## Co3 Ni1 Si4 (No. 146), manganese-for-nickel substitution (MnNi), 1 in 4
PBE results
unit-cell edge length a: 6.285 Å
length of lattice vector c: 7.710 Å
mean dopant-site bond length (CN = 13): 2.540 Å
change in average atomic volume: 0.011 %

## rhombohedral LaGaO3 (R-3c), (11-20) surface, 5.6 Å film
revPBE+D3(BJ) results
IP: 5.7 eV

## ordered CoGe0.5Si0.5 (100) (No. 4), 9.1 Å film
LDA results
work function: 4.8 eV

## Ag1 Li1 Nb2 O6 (No. 146)
HSE06 results
remark: doubtful: it includes the strain energy of another functional's geometry
formation energy referenced to the R-3 phases of AgNbO3 and LiNbO3: 20.23 meV per atom

## InAlP2 (P3m1)
HSE06 results
calculated energy band gap: 2.2 eV
lab value: In0.5Al0.5P (zincblende random alloy, F-43m): smallest direct gap 2.6 eV (film, low-temperature optical absorption)

## Nb1 O5 Ta1 (010) (No. 11), 5.8 Å film
PBE results
electron affinity (EA): 3.9 eV

## cubic CaTiO3 (Pm-3m), neutral O vacancy, 40-atom cell
PBEsol results
average nearest-neighbor outward relaxation at the defect site: 0.054 Å
max. displacement of host atoms: 0.185 Å

## PdNiAl3 (P3m1), neutral Al interstitial, 30-atom cell
r2SCAN results
density of states N(E) averaged over approximately EF ± 0.4 eV: 0.215 states/eV per atom